Formula	Space group	Method	B_0 [GPa]	experiment
UWB4	Cmmm, #65	DFT-r2SCAN	240	-
(NH4)2Zn2P6O18·8H2O	P-1, #2	r²SCAN+rVV10	40	-
GdRh	Pm-3m, #221	DFT-r2SCAN	109	-
Zr3O3N2	Cm, #8	DFT-r2SCAN	188	-
Mn3Ni12Si	P4/mmm, #123	DFT-r2SCAN	197	-
FeAu2CrS4	P-3m1, #164	DFT-r2SCAN	93	-
Ba3Mn2Ge4O14	C2, #5	r²SCAN+U	93	-
Ca2PtCu2	Immm, #71	DFT-r2SCAN	71	-
PbC10N2H8Br2	C2/m, #12	r²SCAN+rVV10	18	-
Y4Cu2ZnGa	R-3m, #166	DFT-r2SCAN	71	-
WRuB	Pnma	DFT-r2SCAN	332	-
Ba2HOBr	P3m1, #156	r²SCAN+rVV10	39	-
Zr10VBi5	I422	DFT-r2SCAN	105	-
CsW3Cl9	P-3, #147	r²SCAN+U+rVV10	17	-
BaAu3In4	P4/mmm, #123	DFT-r2SCAN	65	-
Ca8Mg2Ga	C2/m, #12	DFT-r2SCAN	23	-
aragonite calcium carbonate	Pnma, #62	DFT-r2SCAN	77	bulk modulus = 66.5 GPa (high-pressure X-ray diffraction)
K3Re2OBr10	I422	r²SCAN+rVV10	20	-
YCu2AgP2	P-3m1, #164	DFT-r2SCAN	101	-
TiTaC2	R-3m, #166	DFT-r2SCAN	298	-
Sr2Cu2Sn	Immm, #71	DFT-r2SCAN	48	-
BiMg2GaO6	R3	DFT-r2SCAN	164	-
YPd2Pt3	P6/mmm, #191	DFT-r2SCAN	186	-
HfRh6Zn5	Cmmm, #65	DFT-r2SCAN	196	-
Ba7IrAu3	Cm, #8	DFT-r2SCAN	21	-
C3H10CdNO7P	Cc, #9	r²SCAN+rVV10	37	-
Mg4AgGa5	P4/mmm, #123	DFT-r2SCAN	60	-
Na4Mg3H10	I4/mmm, #139	DFT-r2SCAN	36	-
Sr3Ca2Cu	Immm, #71	DFT-r2SCAN	16	-
cristobalite-like germanium diselenide	I-42d, #122	r²SCAN+rVV10	23	-
SnTeSe4	C2/m, #12	r²SCAN+rVV10	31	-
IrPd3Al4	R3, #146	DFT-r2SCAN	180	-